Calculated properties

Compound	Space group	System	Functional	Remark	Result	measured
Ta5Cu	P4/mmm	-	r²SCAN	-	average DOS within approximately ±0.2 eV of the Fermi level 1.012 states/eV per atom; intraband plasma frequency ωp (isotropic average) 5.650 eV; basal-plane Drude plasma energy ħω_p 6.383 eV; ωp ∥ c 3.781 eV; mean ρ0 × λ over crystal directions 7.498 10⁻¹⁶ Ω m²; ρ0λ within the basal plane 5.922 10⁻¹⁶ Ω m²	-
Sc2PSe	P4/mmm	-	TPSS	-	heat of formation -1.70 eV/atom	-
Pb3Se2Te	C2/c, No. 15	-	r²SCAN	-	lattice parameter a 7.702 Å; unit-cell parameter b 13.40 Å; lattice constant c 7.714 Å; density 8.032 g/cm³; nearest-neighbor distance averaged over all atoms 3.094 Å; β (conventional cell) 109.5 °	-
AlIn3P3As	Amm2, No. 38	ε_biax = -2.4% in the (010) plane	DD-RSH-CAM	-	calculated Eg 1.75 eV	-
AlB4N5	I-4m2, No. 119	-	MVS	-	calculated Eg 3.95 eV	-
Sn3GeO8	Pmmm	-	r²SCAN	-	wavenumber of the lowest-lying optical phonon at the Brillouin zone centre (negative if imaginary) 89.93 cm^-1	-
NbTa3As4O4	P1, No. 1	-	GGA-PBEsol	-	average volume per atom 15.3 Å^3/atom	-
Al5As2Sb3	I-4m2, No. 119	ε_biax = +2% in the (001) plane	HSE	-	calculated Eg 1.32 eV	-
Pt2Ti2SiGe	P-4m2, No. 115	-	HSE	-	calculated Eg 1.66 eV	-
MgPt3	Cmmm, No. 65	-	HSE	-	K0 207 GPa	-
SrCd2Br6	P-62m, No. 189	-	GGA-PBEsol	-	average volume per atom 26.6 Å^3/atom	-
Sn2Hg3Se2Te3	R3m	-	optB88-vdW	-	average DOS within approximately ±0.2 eV of the Fermi level 0.315 states/eV per atom	-
MnK2I5Br	I4mm, No. 107	-	PET-OMat-S (machine-learned potential)	-	average volume per atom 39.3 Å^3/atom	-
Ba2Cu3P	Pmm2	-	PET-OMat-S (machine-learned potential)	-	K0 45 GPa	-
C3Si5	R3m, No. 160	-	MACE-MPA-0 (machine-learned potential)	-	wavenumber of the lowest-lying optical phonon at the Brillouin zone centre (negative if imaginary) 113.6 cm^-1	-
AuPdCa2	Fm-3m, No. 225	biaxially strained by +1% in the (110) plane, cell otherwise fixed	HSE	-	wavenumber of the lowest-lying optical phonon at the Brillouin zone centre (negative if imaginary) 42.36 cm^-1	-
ZnCs2F5	P4/mmm, No. 123	ε_biax = +2% in the (001) plane	HSE	-	wavenumber of the lowest-lying optical phonon at the Brillouin zone centre (negative if imaginary) 47.88 cm^-1	-
AgCuFr2O4	Amm2, No. 38	uniaxial strain ∥ [100]: +3%	HSE	-	calculated Eg 2.73 eV	-
TaFeAuAl	F-43m	-	LDA+SOC	not the ground state	average DOS within approximately ±0.2 eV of the Fermi level 0.664 states/eV per atom; maximum site-projected spin moment 1.473 μ_B; magnitude of the largest atomic orbital magnetic moment 0.053 μ_B	-
2H-CuAlO2	P63/mmc	-3.6% biaxial strain in the (11-20) plane, other dimensions held	r²SCANh	-	calculated lowest direct band-gap energy E_dir 3.565 eV	-
BeCu2SiS4	I-42m	+2% biaxial strain in the (100) plane	GGA-PBEsol	-	total (electronic + ionic) dielectric constant 9.5	-
HfGeTe	P4/nmm, No. 129	-	GGA-PBEsol	-	average volume per atom 20.7 Å^3/atom	volume = 21.22 Å³/atom (diffraction)
orthorhombic copper germanium selenide	-	-	r²SCAN	-	average DOS within approximately ±0.2 eV of the Fermi level 0.127 states/eV per atom	-
PbSe2	I4/mcm	at 1.5 GPa	DFT-LDA	without LO-TO splitting	highest-frequency Γ mode without LO–TO splitting 263 cm^-1	-